DFT results

LiO8 (space group C2), -1.6% biaxial strain in the (001) plane | PET-OMAD-S (machine-learned potential) | atomic volume 10.4 A^3/atom
Co4Zn (space group I4/m), at 16 GPa | PET-OMat-S (machine-learned potential) | atomic volume 10.4 A^3/atom
KAlTe2 (space group I4/mcm) | DFT-LDA | atomic volume 29.8 A^3/atom
Ir4Cu (space group I4/m) | r2SCAN+D3(BJ) | atomic volume 13.6 A^3/atom
TaCoGe (space group P4/nmm) | DFT (PBEsol) | atomic volume 13.8 A^3/atom
ordered Mg0.5Cd0.5Te (space group R3m) | HSE06 hybrid DFT | atomic volume 34.5 A^3/atom
Ba5P4 (space group Cmce) | r2SCAN meta-GGA | atomic volume 32.9 A^3/atom; vs experiment: Ba5P4 (Pnma): volume 32.10 Å³/atom (diffraction)
BaYAu2 (space group P4/mmm) | AM05 | atomic volume 26.1 A^3/atom